hybrid DFT (HSE06) run on Ba2Y2O5 (C2/m, No. 12) finished: calculated direct band gap = 4.52 eV, calculated band gap with SOC = 4.35 eV
hybrid DFT (HSE06) run on GeS2 (I-42d, No. 122) finished: calculated direct band gap = 3.85 eV, calculated band gap with SOC = 3.69 eV [measured: GeS2 (amorphous, glass): optical gap 3.2 eV (approximate)]
hybrid DFT (HSE06) run on BiTeO4 (Cc, No. 9) finished: calculated direct band gap = 3.90 eV
hybrid DFT (HSE06) run on NaLiAs2S4 (P1) finished: calculated direct band gap = 2.09 eV, calculated band gap with SOC = 2.07 eV
hybrid DFT (HSE06) run on BaTa6O16 (Amm2, No. 38) finished: calculated direct band gap = 4.45 eV
PBE0 run on layered perovskite Ca3Ti2O7 finished: calculated direct band gap = 4.92 eV, mass per unit volume = 3.83 g/cc, energy relative to the most stable decomposition products = 24 meV per atom [measured: band gap 3.94 eV (single crystal, 300 K, optical absorption), density 3.75 g/cm³ (annealed at 1200 C)]
HSE06+D3 run on La2S3 (Pnma) finished: calculated direct band gap = 1.61 eV, calculated band gap with SOC = 1.56 eV, mass per unit volume = 5.20 g/cc, energy relative to the most stable decomposition products = -100 meV per atom [measured: density 4.93 g/cm³ (type A); La2S3 (phase not stated): band gap 2.8 eV; La2S3 (γ, Th3P4-defect structure, I-43d): optical gap 2.8 eV]
hybrid DFT (HSE06) run on AgCuZnSnTe4 (I-4) finished: calculated direct band gap = 0.66 eV, calculated band gap with SOC = 0.40 eV
hybrid DFT (HSE06) run on Cs2MgF4 (I4/mmm, No. 139) finished: calculated direct band gap = 8.60 eV
hybrid DFT (HSE06) run on PON (I212121, No. 24) finished: calculated direct band gap = 7.25 eV
DFT (r2SCAN) run on NiSb2O6 (P42/mnm, No. 136) finished: calculated direct band gap = 1.22 eV, calculated band gap with SOC = 1.14 eV [measured: NiSb2O6 (tetragonal trirutile, P42/mnm): band gap 3.2 eV (powder, nanostructure, UV-vis absorption)]
hybrid DFT (HSE06) run on PbGa2O4 (Ama2, No. 40) finished: calculated direct band gap = 4.86 eV, calculated band gap with SOC = 4.56 eV, mass per unit volume = 6.33 g/cc, energy relative to the most stable decomposition products = -18 meV per atom